First-principles data

Formula & Space group & System & Theory & Remark & Result & measured \\
\hline
HfSi5N8 & Pm & (001)-plane biaxial strain: +1.2% & GFN1-xTB (tight binding) & - & hole effective mass mh* harmonically averaged over directions 2.333 m0; strain-induced change in total energy 2.849 meV/atom; mean in-plane stress (negative in compression) 3.125 GPa & - \\
silicon(IV) oxide & C2 & - & PBE & - & volume per atom 17.5 Å^3/atom & SiO2 (P3121): volume 12.58 Å³/atom (diffraction) \\
zinc monosulfide & P3m1 & (0001)-plane biaxial strain: -3.6% & Stillinger-Weber (force field) & - & volume per atom 19.2 Å^3/atom & unstrained ZnS (10-layer polytype, P63mc): volume 19.76 Å³/atom (diffraction) \\
rutile TiO2 & P42/mnm & +1% biaxial strain in the (001) plane, other dimensions held & r2SCAN+D3(BJ) & - & calculated lowest direct bandgap 2.220 eV & unstrained TiO2 (rutile, P42/mnm): smallest direct gap 3.2 eV \\
TaHf2C3 & P-3m1 & - & PBEsol & - & volume per atom 11.7 Å^3/atom & - \\
Sn3Se4S2 & - & sheet, +2% uniaxial strain in its plane, at right angles to a shortest lattice vector & HSE06@PBE & - & calculated Eg 1.66 eV & - \\
ZnPt & Pm-3m & - & PBEsol & - & calculated Eg 0.00 eV & - \\
VReSe4 & P-6m2 & - & vdW-DF2 & doubtful: it includes the strain energy of another functional's geometry & E_form -0.21 eV atom⁻¹ & - \\
Ru3Co2Ni & P-3m1 & in the unit cell of Fe3Co2Ni & PBE & - & mean NN distance 2.378 Å; average distance from the Ru site to its 8 nearest neighbors 2.490 Å & - \\
ordered Ge0.25Sn0.75 & P2/m & - & optB88-vdW & - & volume per atom 33.4 Å^3/atom & - \\
Co3PtSi4 & R3 & - & GFN1-xTB (tight binding) & - & B0 146 GPa & - \\
NaBaHfBiO6 & F-43m & uniaxial [110] strain of -2.25%, laterally clamped & PBE & - & strain-induced change in total energy 6.137 meV/atom; longitudinal stress in uniaxial tension (+) or compression (−) -5.773 GPa & - \\